formula & space group & system & functional & remark & result & measured \\
\hline
Ca$_2$LaPt$_2$PdGa$_3$ & Amm2 & - & SG4 & - & volume per atom 19.9 A^3/atom & - \\
Cd$_2$HgS$_2$Te & Cm & external pressure of 3 GPa & optB86b-vdW & doubtful: the gap is so narrow that the bands may be crossed or inverted & theoretical VBM–CBM gap 0.07 eV & - \\
Lu$_6$TeO$_{12}$ & R$\bar{3}$ & in the unit cell of Bi$_6$TeO$_{12}$ & MS2 & - & m$_e$* 0.47 m0 & - \\
PbGe$_3$Te$_4$ & Pm & - & HSE06 & doubtful: the cells may differ in a second way, such as a distortion that only some of them made, so their differences needn't come from the stated change & theoretical VBM–CBM gap 0.80 eV & - \\
Ni$_2$CuSn & Fm$\bar{3}$m & under uniaxial strain of +3% in the [110] direction, other dimensions fixed & HSE03 & - & theoretical VBM–CBM gap 0.00 eV & - \\
BaAg$_2$PbSi & I4mm & - & HSE06 & - & theoretical VBM–CBM gap 0.00 eV & - \\
Ca2NbIrO6 & Fm-3m & - & PBEsol & - & density 6.306 g/cm³; mean distance to the closest neighbouring atom 2.120 Å; a 7.862 Å; ⟨d$_{NN}$⟩ (Ca site, 12-fold coordination) 2.780 Å & - \\
C22H12N2O2S & P-1 & at 3 GPa & HSE06+D3(BJ) & doubtful: the cell isn't fully relaxed & volume per atom 8.6 A^3/atom & C22H12N2O2S (P-1) at ambient pressure: volume 10.21 Å³/atom (173 K, diffraction) \\
PdCu2Al3 & P4/mmm & +0.8% biaxial strain in the (001) plane & r2SCAN & - & a 3.074 Å; cell length c 8.544 Å; density 6.467 g/cm³; mean distance to the closest neighbouring atom 2.590 Å; shortest Al–X distance (X in the first shell) 2.571 Å; first-shell Al bond distance (max.) 3.074 Å & - \\
BaBi$_2$N$_2$ & I4/mmm & - & r2SCAN & - & volume per atom 22.5 A^3/atom & - \\
Ti2TaSiGe5 & C2 & - & SCAN+rVV10 & - & electronic DOS in a window of about ±0.2 eV centered on the Fermi energy 0.310 states/eV per atom & - \\
Ca2ZnSb2 & C2/m & +2% biaxial strain in the (010) plane & LDA & - & electronic DOS in a window of about ±0.2 eV centered on the Fermi energy 0.131 states/eV per atom & - \\
Ge$_7$Si$_2$C & R3m & - & SOGGA & - & enthalpy of formation 0.28 eV atom⁻¹ & - \\
FeCo$_2$Pt$_5$Ni$_2$ & P2/m & - & PBEsol & - & frequency of the lowest Γ-point optical mode (negative values denote imaginary frequencies) 54.03 cm^-1 & - \\
Ta$_3$MoSe$_8$ & Imm2 & under uniaxial strain of +1% in the [100] direction, other dimensions fixed & r2SCAN+D3(BJ) & - & electronic DOS in a window of about ±0.4 eV centered on the Fermi energy 0.560 states/eV per atom; E(ε) − E(0) 1.054 meV/atom; uniaxial stress σ (positive in tension) 1.652 GPa & - \\
Zr$_6$CBi & R$\bar{3}$ & - & r2SCAN+SOC & - & volume per atom 21.4 A^3/atom & - \\